Calculated properties

DFT-LDA gives a sheet of GeSe (germanium selenide) a calculated minimum direct band gap of 0.869 eV. DFT (PBE) predicts that CdZnTe2 (R3m) (at 0.5 GPa) has a calculated minimum direct band gap of 0.654 eV. DFT-LDA predicts that tetragonal Hf2CO2 (I-4m2) (pressurized to 3 GPa) has a calculated minimum direct band gap of 0.416 eV. GFN1-xTB (tight binding) gives rock-salt AgBr (Fm-3m) (+1% biaxial strain in the (111) plane) a calculated minimum direct band gap of 3.053 eV. Experimentally, unstrained AgBr (phase not stated) has a smallest direct gap of 4.44 eV (4.2 K, exciton peak plus binding energy, optical absorption). HSE06@PBE gives R-niobium pentoxide (+1% (001) biaxial strain) (remark: doubtful: the result may owe much to the strain of another method's geometry) a calculated minimum direct band gap of 4.889 eV. When unstrained Nb2O5 (orthorhombic T-phase, Pbam) is measured, the band gap is 3.42 eV (powder, UV-vis spectroscopy). HSE06@PBE predicts that trigonal ordered ZnS0.5Se0.5 (P3m1) (+1% biaxial strain parallel to (0001), zero out-of-plane strain) has a calculated minimum direct band gap of 2.343 eV. PBEsol+D3(BJ) gives 10H-zinc sulfide (ε_[11-20] = -1.5%, uniaxial) a calculated minimum direct band gap of 1.984 eV. As measured, unstrained ZnS (cubic, F-43m) has a band gap of 3.8 eV (single crystal). HSE03 gives tetragonal ordered Ga0.2Sc0.8N (I4/m) a calculated minimum direct band gap of 2.253 eV.